Calculated properties

compound  symmetry  system  functional  remark  result  lab value
Si$_3$Ge$_2$Sn  No. 119  -1.2% axial strain in the [001] direction  OFR2  -  volume 23 Å³/atom  -
beta-Mg$_2$Si  -  biaxial ε$_∥$ = -1%, (111) plane  PBEsol+D3(BJ)  without LO-TO splitting  highest zone-center phonon frequency 317 cm-1  unstrained Mg2Si (Fm-3m): highest zone-centre phonon = 266.9 cm⁻¹ (300 K, infrared-active TO mode)
Ga2Al3  R-3m  -  LDA  -  volume 16 Å³/atom  -
W$_2$AuPd$_3$  No. 25  +2.4% axial strain in the [001] direction  r2SCAN+D3(BJ)+SOC  -  density of states within about 0.2 eV of the Fermi level 0.509 states/eV per atom; energy relative to the unstrained cell 8.231 meV/atom; uniaxial stress, positive in tension 7.026 GPa  -
cinnabar HgTe  -  biaxial ε$_∥$ = +2%, (11$\bar{2}$0) plane  HSE  -  strain normal to the (11-20) plane -0.120 %  -
Cu$_2$MnSiSe$_4$  No. 121  -  r²SCAN  -  volume 22 Å³/atom  -
La$_2$SeSHF  No. 187  2/2 superlattice  GGA-PBEsol  -  formation energy -2.3 eV/atom  -
YAuSi  P-62m  -  PET-OMat-S (machine-learned potential)  -  bulk modulus 97 GPa  -
LiSr$_2$AuO$_4$  No. 123  -  PBEsol+U+D3(BJ)  -  hole mass (harmonic mean over directions) 1.316 m_e  -
KNaZn$_2$As$_2$  No. 164  -  LDA  -  hole mass (harmonic mean over directions) 0.104 m_e  -
MgAu$_2$Se$_4$  No. 88  -  MACE-MPA-0 (machine-learned potential)  without LO-TO splitting  highest zone-center phonon frequency 206 cm-1  -
Ti$_2$W  No. 139  -  GGA-PBEsol  -  volume 16 Å³/atom  -
Ti$_2$Si$_3$C$_5$  No. 119  -  LDA  doubtful: the gap is so narrow that the bands may be inverted  hole mass (harmonic mean over directions) 0.682 m_e  -
CsRhTe2  R-3m  -  LDA  -  hole mass (harmonic mean over directions) 0.929 m_e  -
Al$_2$AsSb  No. 156  biaxial ε$_∥$ = -3.6%, (10$\bar{1}$0) plane  PET-MAD-S 1.6 (machine-learned potential)  -  volume 25 Å³/atom  -
Pd$_7$Ga  No. 225  -  MACE-MPA-0 (machine-learned potential)  -  lowest optical phonon at the zone centre (negative if imaginary) 30.73 cm⁻¹  -
SrScZn$_2$Ga$_2$  No. 164  cell parameters taken from SrYZn$_2$Ga$_2$  r²SCAN  -  resistivity times mean free path, ρλ (along c) 30.09 10⁻¹⁶ Ω m²  -
Pt3SeS3Te2  P3m1  -1.2% biaxial strain in the (0001) plane  r2SCAN+D3(BJ)  -  lowest optical phonon at the zone centre (negative if imaginary) 26.90 cm⁻¹  -
B$_3$N$_2$P  No. 119  -  GAM  -  lowest optical phonon at the zone centre (negative if imaginary) 366.0 cm⁻¹; mean electronic relative permittivity 7.701; long-wavelength refractive index (mean over directions) 2.775  -
CrCoNi$_3$  No. 8  -  r²SCAN  doubtful: the cells may be in different spin or electronic states, so their differences needn't come from the stated change  density of states within about 0.4 eV of the Fermi level 1.121 states/eV per atom; spin polarisation near the Fermi level -5.48 %; highest zone-centre vibration of the computed cell 278.4 cm⁻¹; largest spin moment on one atom 2.102 μB; energy of mixing from CrCo4 and CrNi4 in the I4/m structure 1.601 meV/atom  -
YAlN2  P3m1  -1% biaxial strain in the (10-10) plane  r²SCAN  -  calculated band gap 2.3 eV  -
GaAl$_2$As$_2$Bi  No. 8  -  rev-vdW-DF2  -  volume 26 Å³/atom  -
monoclinic WO$_3$  No. 14  -  HSE  doubtful: the cells may differ in a second way, such as a distortion that only some of them made, so their differences needn't come from the stated change  calculated band gap 2.9 eV  band gap = 2.6 eV (bulk)
Al$_6$BP$_7$  No. 160  -  TASK  -  hole mass (harmonic mean over directions) 0.415 m_e  -
MgTiZn  No. 129  cell parameters taken from MgHfZn  r²SCAN  -  mean distance to the nearest neighbour 2.814 Å; mean distance from the Ti site to its 13 nearest neighbours 2.971 Å  -
Li$_2$GaVO$_4$  No. 82  -  HSEsol  doubtful  hole mass (harmonic mean over directions) 9.000 m_e  -
V$_2$Co$_3$Ni  No. 65  -  GGA-PBEsol  -  lowest optical phonon at the zone centre (negative if imaginary) 149.5 cm⁻¹  -
Ba$_5$Ta$_4$O$_{15}$  No. 164  -  r2SCAN50  -  volume 14 Å³/atom  volume = 14.23 Å³/atom (diffraction)
Sr$_2$AgO$_2$I  No. 166  -  r²SCAN  -  calculated smallest direct gap 3.247 eV  -
Sr$_2$AuZn  No. 160  -  LDA  -  density of states within about 0.2 eV of the Fermi level 0.727 states/eV per atom; mean Fermi velocity 4.690 10⁵ m/s  -
Cd$_2$HgZnSe$_4$  No. 8  -  B3PW91  -  calculated smallest direct gap 1.389 eV  -
Zr$_2$Fe  No. 63  -  OFR2  -  net magnetic moment 0.1 μB/atom  -